Calculated properties

Compound  Symmetry  Case  Method  Remark  Result  experiment
intermetallic Sr4HgSn2  R-3m  Bi(Sn) center, 1 in every 8 substituted  r²SCAN  -  lattice constant a 5.676 Å; lattice constant c 27.82 Å; mean distance from the doped site to its 8 nearest neighbours 3.522 Å; change in volume per atom -0.158 %  -
InAl2BP4  Amm2  -  HSE  -  lattice constant a 3.767 Å; lattice constant b 7.637 Å; lattice constant c 10.73 Å; density 3.265 g/cm³; mean distance to the nearest neighbour 2.198 Å; mean distance from Al to its 4 nearest neighbours 2.365 Å  -
Nb3AsTe3  P63/m  -  r²SCAN  -  lattice constant a 10.49 Å; lattice constant c 3.584 Å  -
Y2Ir4NiGa3  C222  -  r²SCAN  -  lattice constant a 5.755 Å; lattice constant b 5.759 Å; lattice constant c 10.49 Å  -
Pt2B (platinum boride)  P63/mmc  F(B) center, 1 in every 8 substituted  r²SCAN  -  lattice constant a 2.943 Å; lattice constant c 10.36 Å; mean distance from the doped site to its 6 nearest neighbours 2.343 Å; change in volume per atom 1.299 %  -
intermetallic Ba6PdAu2Ag  R3  -  r²SCAN  -  lattice constant a 8.134 Å; lattice constant c 22.92 Å  -
intermetallic Cu8Al3  C2/m  Pb(Al) center (next to 1 Al and 11 Cu), x_Pb = 16.7%  r²SCAN  -  lattice constant a 8.328 Å; lattice constant b 3.637 Å; lattice constant c 9.522 Å; mean distance from the doped site to its 12 nearest neighbours 2.733 Å; change in volume per atom 4.652 %  -
intermetallic Co3Ni4Cu  P4mm  Pt(Ni) center (next to 4 Cu and 8 Ni), x_Pt = 6.25%  GGA-PBEsol  -  lattice constant a 2.468 Å; lattice constant c 14.04 Å; mean distance from the doped site to its 12 nearest neighbours 2.514 Å; change in volume per atom 1.747 %  -
Ca2Ru2O7 (calcium ruthenium oxide)  Imma  Co(Ru) center (site 1 of 2), 1 in every 8 substituted  GGA-PBEsol  -  lattice constant a 7.099 Å; lattice constant b 9.955 Å; lattice constant c 7.325 Å; mean distance from the doped site to its 6 nearest neighbours 1.880 Å; change in volume per atom -1.188 %  -
intermetallic NbAgGa2  P4/mmm  Ge(Ga) center, 1 in every 16 substituted  r²SCAN  -  lattice constant a 4.142 Å; lattice constant c 3.776 Å; mean distance from the doped site to its 12 nearest neighbours 2.852 Å; change in volume per atom 0.140 %  -
A15 V3Au  Pm-3n  Ag(V) center, 1 in every 24 substituted  r²SCAN  -  lattice constant a 4.853 Å; mean distance from the doped site to its 14 nearest neighbours 2.857 Å; change in volume per atom 0.796 %  -
intermetallic Ir2AuZn3  P4/mmm  -  r²SCAN  -  lattice constant a 3.092 Å; lattice constant c 8.877 Å  -
Cu2NiAsS4  I-42m  -  GGA-PBEsol  -  lattice constant a 5.203 Å; lattice constant c 10.30 Å  -
orthorhombic LaGaO3  -  C(O) center (site 1 of 2), 1 in every 24 substituted  HSE  -  lattice constant a 5.544 Å; lattice constant b 7.803 Å; lattice constant c 5.529 Å; mean distance from the doped site to its 2 nearest neighbours 2.015 Å; change in volume per atom 1.411 %  -
MgCo6P4 (magnesium cobalt phosphide)  P-6m2  As(P) center (9-fold site), 1 in every 12 substituted  r²SCAN  -  lattice constant a 6.529 Å; lattice constant c 3.352 Å; mean distance from the doped site to its 9 nearest neighbours 2.322 Å; change in volume per atom 1.294 %  -
Hf3Te2 (hafnium telluride)  I4/mmm  Co(Hf) center (10-fold site), 1 in every 15 substituted  r²SCAN+rVV10  -  lattice constant a 3.672 Å; lattice constant c 18.14 Å; mean distance from the doped site to its 10 nearest neighbours 2.992 Å; change in volume per atom -1.143 %  -
3R-GaSe  -  -  r²SCAN+D3(BJ)  -  lattice constant a 3.755 Å; lattice constant c 24.10 Å  a = 3.746, c = 23.91 Å (rhombohedral, 298 K, hexagonal axes)
Ca2MgPd4Sb3 (calcium magnesium palladium antimonide)  P-4m2  Sr(Ca) center, 1 in every 8 substituted  r²SCAN  -  lattice constant a 4.448 Å; lattice constant c 11.09 Å; mean distance from the doped site to its 16 nearest neighbours 3.496 Å; change in volume per atom 0.685 %  -
Ge2Bi2Te5  R3m  Cd(Bi) center (site 2 of 2), 1 in every 8 substituted  r²SCAN+rVV10  -  lattice constant a 4.241 Å; lattice constant c 54.05 Å; mean distance from the doped site to its 6 nearest neighbours 3.078 Å; change in volume per atom -1.477 %  -
NiHfP2  P4/nmm  Au substituting for Ni, 1 in 8  r²SCAN  -  lattice constant a 3.594 Å; lattice constant c 8.955 Å; mean distance from the doped site to its 8 nearest neighbours 2.514 Å; change in volume per atom 2.231 %  -
intermetallic YScRuAg  P4mm  -  r²SCAN  -  lattice constant a 3.335 Å; lattice constant c 7.155 Å; density 7.152 g/cm³; mean distance to the nearest neighbour 2.861 Å; shortest distance between two atoms 2.767 Å  -
La2Ni2O5 (lanthanum nickel oxide)  C2/c  S(O) center (4-fold site), 1 in every 20 substituted  r²SCAN  -  lattice constant a 7.884 Å; lattice constant b 7.795 Å; lattice constant c 7.719 Å; mean distance from the doped site to its 2 nearest neighbours 2.161 Å; change in volume per atom 4.189 %  -
Ti2MnTe6  C2/m  -  r²SCAN+rVV10  -  lattice constant a 14.46 Å; lattice constant b 3.828 Å; lattice constant c 9.256 Å; density 6.218 g/cm³; mean distance to the nearest neighbour 2.737 Å; β of the conventional cell 107.2 °  -
ZrSn3S8 (zirconium tin sulfide)  P2/m  -  rev-vdW-DF2  -  lattice constant a 8.590 Å; lattice constant b 3.673 Å; lattice constant c 8.776 Å; density 4.238 g/cm³; mean distance to the nearest neighbour 2.578 Å; β of the conventional cell 95.05 °  -
intermetallic Mg2ZrPt3  P-3m1  In(Mg) center (site 3 of 3), 1 in every 12 substituted  r²SCAN  -  lattice constant a 4.584 Å; lattice constant c 11.16 Å; mean distance from the doped site to its 14 nearest neighbours 3.006 Å; change in volume per atom 0.655 %  -
TaMoN  P4/nmm  Hf substituting for Mo, 1 in 8  r²SCAN  -  lattice constant a 3.092 Å; lattice constant c 7.849 Å; mean distance from the doped site to its nearest neighbour 2.295 Å; change in volume per atom 1.420 %  -
PbSnO3  C2/c  Cl substituting for O (site 1 of 3), 1 in 24  r²SCAN  -  lattice constant a 10.25 Å; lattice constant b 5.793 Å; lattice constant c 10.26 Å; mean distance from the doped site to its 2 nearest neighbours 2.505 Å; change in volume per atom 4.964 %  -
Rb2Te5 (rubidium telluride)  C2/m  -  HSE  -  lattice constant a 11.73 Å; lattice constant b 9.349 Å; lattice constant c 5.789 Å; density 4.725 g/cm³; mean distance to the nearest neighbour 3.080 Å; β of the conventional cell 116.5 °  a = 12.144, b = 9.124, c = 5.75 Å (experimental cell quoted from ICSD 30734, on the paper's own axes)
In2Al4As3Sb3  P3m1  Ge(As) center (site 1 of 3), 1 in every 9 substituted  r²SCAN  -  lattice constant a 4.282 Å; lattice constant c 21.09 Å; mean distance from the doped site to its 4 nearest neighbours 2.547 Å; change in volume per atom 0.017 %  -
CdIn4Sn4  Cm  -  GGA-PBEsol  doubtful  lattice constant a 13.65 Å  -
intermetallic ZrIrNiAl  F-43m  Cd(Al) center, 1 in every 8 substituted  r²SCAN  -  lattice constant a 6.250 Å; mean distance from the doped site to its 8 nearest neighbours 2.809 Å; change in volume per atom 0.956 %  -
intermetallic Y2PtPd5  Pbam  -  GGA-PBEsol  -  lattice constant a 5.734 Å; lattice constant b 11.47 Å; lattice constant c 4.063 Å  -